Simulation summary

Calculations on ScIn2GaO6 in R3 (-1% biaxial strain in the (0001) plane) with DFT-LDA yield a computed minimum vertical band gap of 2.365 eV.

Calculations on AlGa$_{2}$P$_{3}$ in No. 156 (biaxial ε$_{∥}$ = -0.5%, (11$\bar{2}$0) plane) with PBE0@PBE yield a computed minimum vertical band gap of 3.316 eV.

With HSE06 hybrid DFT, we obtain for ordered Ge$_{0.75}$Si$_{0.25}$ in No. 160 (biaxial ε$_{∥}$ = -1%, (10$\bar{1}$0) plane) a computed minimum vertical band gap of 0.864 eV.

As measured, LiNbO3 (R3c) has a smallest direct gap of 4.3 eV (single crystal, 298 K, direct transition). Calculations on lithium metaniobate (LiNbO$_{3}$) in No. 99 with r²SCAN+rVV10 yield a computed minimum vertical band gap of 2.966 eV.

Calculations on SnGeSi$_{2}$O$_{8}$ in No. 35 (+3.6% [100] uniaxial strain) with GW (G0W0@PBE) yield a computed minimum vertical band gap of 4.404 eV.

With PBE0@PBE, we obtain for ordered GaSe$_{0.75}$S$_{0.25}$ in No. 156 (biaxial ε$_{∥}$ = -1.2%, (0001) plane) a computed minimum vertical band gap of 2.691 eV.

In experiments on TaO2F (Pm-3m) at ambient pressure, the optical gap is 4.1 eV (powder, diffuse reflectance). Calculations on tantalum dioxide fluoride (TaO$_{2}$F) in No. 131 (4.5 GPa) with HSE06@PBE yield a computed minimum vertical band gap of 4.414 eV.

Experimentally, BaTiO3 (P4mm) has a smallest direct gap of 3.05 eV (298 K, optical absorption). With HSE06 hybrid DFT, we obtain for tetragonal barium metatitanate in No. 99 a computed minimum vertical band gap of 3.761 eV.

Calculations on In2GaAlS6 in Cm with DFT (PBE) yield a computed minimum vertical band gap of 1.311 eV.

Calculations on TiSiC2 in P3m1 (+0.5% uniaxial strain along [0001]) with HSE06 hybrid DFT yield a computed minimum vertical band gap of 1.669 eV.

Experiment gives Si (Fd-3m) a smallest direct gap of 3.4 eV (300 K). Calculations on diamond cubic elemental silicon with PBE0 yield a computed minimum vertical band gap of 4.080 eV.

Experimentally, BN (hexagonal (layered), P63/mmc) has a smallest direct gap of 6.42 eV (film, 300 K, photocurrent excitation spectroscopy). Calculations on c-boron nitride (4.5 GPa) with PBE0 yield a computed minimum vertical band gap of 11.36 eV.

Calculations on HfTi3O8 in Cm (+6.75% shear strain between [100] and [010]) with GFN1-xTB (tight binding) yield a computed minimum vertical band gap of 2.058 eV.

Measurements on AlAs (F-43m) find a smallest direct gap of 2.9 eV (300 K). With GW (G0W0@PBE), we obtain for zinc-blende AlAs in F-43m a computed minimum vertical band gap of 2.954 eV.

With DFT (PBEsol), we obtain for CdZnTe2 in P3m1 (+0.75% uniaxial strain along [11-20]) a computed minimum vertical band gap of 0.724 eV.

With DFT (PBEsol), we obtain for ZnBaAsF in No. 129 (-2.4% [100] uniaxial strain, lateral dimensions fixed) a computed minimum vertical band gap of 0.177 eV.

With PW91, we obtain for TiZrMg$_{2}$O$_{6}$ in No. 25 a computed minimum vertical band gap of 3.054 eV.

With HSE06@PBE, we obtain for Ga$_{4}$SrBaTe$_{8}$ in No. 5 (-0.75% [001] uniaxial strain) a computed minimum vertical band gap of 1.254 eV.

Calculations on ordered Ga$_{0.75}$Al$_{0.25}$P in No. 38 (3 GPa) with GW (G0W0@PBEsol) yield a computed minimum vertical band gap of 2.080 eV.

With PBE+D3(BJ), we obtain for ZnSnMg$_{4}$O$_{6}$ in No. 10 a computed minimum vertical band gap of 1.338 eV.

Calculations on ordered BaSe$_{0.5}$S$_{0.5}$ in No. 123 (+3.6% (001) biaxial strain, out-of-plane dimension fixed) with B3PW91 yield a computed minimum vertical band gap of 3.434 eV.

With PBE0, we obtain for KAg2SbS4 in I-42m a computed minimum vertical band gap of 2.625 eV.

Calculations on ZnCdMgO$_{3}$ in No. 156 with DFT (PBE) yield a computed minimum vertical band gap of 0.165 eV.

Calculations on ordered Sn$_{0.5}$Si$_{0.5}$O$_{2}$ in No. 5 (4 GPa) with optB86b-vdW yield a computed minimum vertical band gap of 2.854 eV.

Calculations on Sc$_{2}$CdTe$_{4}$ in No. 82 with DFT-LDA yield a computed minimum vertical band gap of 1.750 eV.

Calculations on ScSbSe$_{3}$ in No. 160 (8 GPa) with DFT-LDA yield a computed minimum vertical band gap of 0.748 eV.

Calculations on V$_{2}$NbTaO$_{10}$ in No. 6 (+2.4% (100) biaxial strain, out-of-plane dimension fixed) with HSE06 hybrid DFT yield a computed minimum vertical band gap of 3.203 eV.

Calculations on Ga$_{3}$AsSb$_{2}$ in No. 44 (sheared by +5.4% between the [010] and [001] axes) with revPBE (remark: doubtful: the gap is so narrow that the bands may be crossed or inverted) yield a computed minimum vertical band gap of 0.130 eV.

When unstrained SiC (cubic, F-43m) is measured, the smallest direct gap is 6.0 eV (300 K). With HSE06@PBE, we obtain for 8H-carborundum in No. 186 (biaxial ε$_{∥}$ = -1.5%, (10$\bar{1}$0) plane) a computed minimum vertical band gap of 3.841 eV.

Calculations on AlIn$_{2}$N$_{3}$ in No. 156 with HSE06@PBE yield a computed minimum vertical band gap of 1.316 eV.

Measurements on unstrained NaBr (Fm-3m) find a band gap of 7.7 eV (single crystal). With revPBE+D3(BJ), we obtain for sodium bromide (NaBr) in No. 225 (lattice parameters set to AgBr values) a computed minimum vertical band gap of 4.822 eV.

Calculations on Al$_{2}$GaYN$_{4}$ in No. 156 with revPBE yield a computed minimum vertical band gap of 2.229 eV.